Calculated properties

Formula, Symmetry, Case, lab value, Method, Result
SrIn2Se4, I422, -, -, LDA, calculated smallest direct gap 1.637 eV
BaS2, Immm, +1.2% biaxial strain in the (010) plane, -, GAM, calculated smallest direct gap 1.661 eV
GeTe2, Fdd2, -1.5% biaxial strain in the (001) plane, -, HSE, calculated smallest direct gap 1.327 eV
CsK2AsO4, I-42m, at 5 GPa, -, LDA, calculated smallest direct gap 4.118 eV
orthorhombic ZnSiN2, Pna21, -, -, HSE, calculated smallest direct gap 5.168 eV
ordered GaP0.4As0.6, I-4m2, -, "GaP0.4As0.6 (alloy, F-43m): band gap 1.91 eV (300 K)", N12-SX, calculated smallest direct gap 2.044 eV
Be4SO3, Amm2, +2% biaxial strain in the (001) plane, -, HISS, calculated smallest direct gap 5.054 eV
LiAgS, F-43m, -, -, HSE, calculated smallest direct gap 1.591 eV; hole effective mass (harmonic mean over directions) 0.416 m_e; G_Hill 20.33 GPa; E_Hill 54.19 GPa; C11 82.13 GPa; C12 39.79 GPa